ordered Sn0.125Si0.875 (space group Cm)
functional: DFT (r2SCAN)
cell volume per atom: 21.7 Å^3/atom

L12-ordered CrPt3
functional: SevenNet-l3i5 (machine-learned potential)
cell volume per atom: 15.1 Å^3/atom
experimental value: volume 14.52 Å³/atom (diffraction)

PbCdSSe (space group P63mc)
functional: hybrid DFT (HSE06)
cell volume per atom: 32.3 Å^3/atom

ordered Ga0.625In0.375N (space group P3m1)
functional: DFT (r2SCAN)
cell volume per atom: 12.9 Å^3/atom

Ga1 V2 (space group I4/mmm)
functional: PET-MAD-S 1.6 (machine-learned potential)
cell volume per atom: 13.7 Å^3/atom

KHI2 (space group I4/mcm)
functional: DFT (LDA)
cell volume per atom: 30.5 Å^3/atom

Ga6P2AsSb3 (space group P3m1), +1.2% uniaxial strain along [0001]
functional: DFT (r2SCAN)
cell volume per atom: 25.1 Å^3/atom

F2 Ni1 O2 (space group P-1), under uniaxial strain of +1.2% in the [010] direction
functional: rVV10
cell volume per atom: 11.5 Å^3/atom

CdCl2-type NiO2
functional: HSE06+D3
cell volume per atom: 10.1 Å^3/atom

ZnIn4P4S (space group R3m)
functional: DFT (PBEsol)
cell volume per atom: 24.3 Å^3/atom

O8 Pb2 Ti3 (space group C2/m), under biaxial strain of +1% in the (010) plane
functional: DFT (r2SCAN)
cell volume per atom: 14.1 Å^3/atom

stannite Cu2HgSiTe4, under uniaxial strain of -0.8% in the [100] direction
functional: DFT (PBEsol)
cell volume per atom: 27.2 Å^3/atom

Ag2PbSe2Te (space group Cmc21)
functional: PET-OMat-S (machine-learned potential)
cell volume per atom: 31.5 Å^3/atom

La1 Ni4 Sn1 (space group Cmmm)
functional: DFT (PBEsol)
cell volume per atom: 15.5 Å^3/atom

Cs2KLaCl6 (space group Fm-3m)
functional: DFT (r2SCAN)
cell volume per atom: 37.8 Å^3/atom

Al1 Ba1 H1 Sn1 (space group P3m1)
functional: DFT (PBEsol)
cell volume per atom: 23.4 Å^3/atom

InAl3P4 (space group Pm)
functional: DFT (PBEsol)
cell volume per atom: 21.6 Å^3/atom

CdAl4P4Te (space group R3m)
functional: DFT (LDA)
cell volume per atom: 22.1 Å^3/atom

H2 S2 Sr1 (space group P-3m1)
functional: DFT (LDA)
cell volume per atom: 19.9 Å^3/atom

Cu3Au-type MnNi3, under biaxial strain of -0.8% in the (001) plane
functional: MEAM (force field)
cell volume per atom: 11.2 Å^3/atom
experimental value: unstrained MnNi3 (Pm-3m): volume 11.60 Å³/atom (diffraction)

Sn4ZrS4Se6 (space group P3m1)
functional: r2SCAN+D3(BJ)
cell volume per atom: 24.9 Å^3/atom

Be2 Pb3 S5 (space group R-3m)
functional: PET-OMAD-S (machine-learned potential)
cell volume per atom: 19.4 Å^3/atom

NaInSnF6 (space group P312)
functional: WC
cell volume per atom: 17.9 Å^3/atom

YTaAs (space group I4/mmm)
functional: DFT (PBEsol)
cell volume per atom: 19.8 Å^3/atom